First-principles data

rhombohedral PbSiC2 (R3m, No. 160)
functional: GW (G₀W₀@PBE)
calculated band-gap energy: 1.13 eV

tetragonal BaMn2As2 (I4/mmm, No. 139), (110) in-plane biaxial strain of +3%
functional: DFT (PBEsol)
lattice strain perpendicular to the (110) planes: -1.741 %

monoclinic K2Mn3O4 (C2/c, No. 15)
functional: PBE+U
maximum spin magnetic moment on a single atom: 4.510 Bohr magnetons

cubic ScN
functional: MS2
Poisson's ratio from the Hill-averaged bulk and shear moduli: 0.189
polycrystalline longitudinal sound velocity: 10.24 km/s
v_t (polycrystal): 6.347 km/s
elastic Debye temperature θ_D: 926.2 K
observed: Debye temperature 721 K

rhombohedral HgSiO3 (R32, No. 155)
functional: PBE+D3
enthalpy of formation: -1.42 eV per atom

Zr5CuPb3 (P63/mcm), +0.5% biaxial strain in the (10-10) plane
functional: PET-MAD-S 1.6 (machine-learned potential)
V/N: 22.1 Å³ per atom

tetragonal ordered ZnSe0.4Te0.6 (I-4m2, No. 119), -3% [001] uniaxial strain
functional: DFT (LDA)
strain energy per atom: 2.743 meV per atom
uniaxial stress (tension positive): -1.102 GPa

Cd2SbCl (R-3m)
functional: rSCAN
average DOS within approximately ±0.2 eV of the Fermi level: 0.250 states/eV per atom
mean magnitude of the group velocity on the Fermi surface: 6.869 10⁵ m/s

rhombohedral La2ScAlO6 (R-3, No. 148)
functional: DFT (LDA)
remark: doubtful
electron band mass: 2.34 m_0

hexagonal ordered CuTe0.5Se0.5 (P-6m2, No. 187)
functional: DFT (PBE)
volumetric mass density: 7.272 g/cm3
mean NN distance: 2.643 angstrom
unit-cell parameter a: 4.049 angstrom
c-axis lattice parameter: 5.366 angstrom
⟨d⟩ from the Te site to its 6 NNs: 2.719 angstrom

wurtzite GaSb (P63mc)
functional: hybrid DFT (HSE06)
calculated min. direct gap: 0.273 eV
observed: GaSb (P63mc): band gap 0.84 eV (nanostructure, monochromated valence EELS onset)

rhombohedral Li4PCl (R-3m, No. 166), (0001) in-plane biaxial strain of -1%
functional: MACE-MPA-0 (machine-learned potential)
V/N: 18.9 Å³ per atom

hexagonal Sc2AlBi3 (P-6m2, No. 187)
functional: DFT (PBE)
average DOS within approximately ±0.2 eV of the Fermi level: 0.395 states/eV per atom

TaVO5 (Cmcm), at 4 GPa
functional: DFT (PBEsol)
calculated min. direct gap: 1.283 eV

rhombohedral CoNi2Pd2 (R3m, No. 160)
functional: PET-OMat-S (machine-learned potential)
G_H: 76.27 GPa
VRH-averaged elastic modulus E: 200.7 GPa
C11: 302.1 GPa
C12: 132.9 GPa
C13: 109.0 GPa
C33: 325.2 GPa

triclinic CoMn2ReO6 (P-1, No. 2)
functional: DFT (r2SCAN)
maximum spin magnetic moment on a single atom: 4.470 Bohr magnetons

K2TaNbS6 (P4/mmm)
functional: SevenNet-0 (machine-learned potential)
remark: without LO-TO splitting
ω_max(Γ): 336 1/cm

monoclinic ordered W0.5Mo0.5N (C2/m, No. 12)
functional: PET-MAD-S 1.6 (machine-learned potential)
V/N: 10.0 Å³ per atom

rhombohedral ordered AlP0.5As0.5 (R3m, No. 160)
functional: DFT (r2SCAN)
remark: doubtful: it includes the strain energy of another functional's geometry
enthalpy of formation: -0.69 eV per atom

Hg6SSe2Te3 (P3m1)
functional: LDA (VWN)
calculated band-gap energy: 0.00 eV

rhombohedral KNbO3 (R3m, No. 160), (0001) in-plane biaxial strain of +0.8%
functional: DFT (PBE)
strain energy per atom: 1.087 meV per atom
mean in-plane stress σ_∥ (positive = tensile): 1.884 GPa

tetragonal Rb6Ni2O5 (P4_2/mnm, No. 136)
functional: PBE+U
maximum spin magnetic moment on a single atom: 1.600 Bohr magnetons

MgHg7O8 (P3m1)
functional: PBE+D3(BJ)
remark: doubtful: it includes the strain energy of another functional's geometry
enthalpy of formation: -0.64 eV per atom

orthorhombic Mo3C (Cmcm, No. 63), at 6 gigapascals
functional: r²SCAN+rVV10
average DOS within approximately ±0.2 eV of the Fermi level: 0.592 states/eV per atom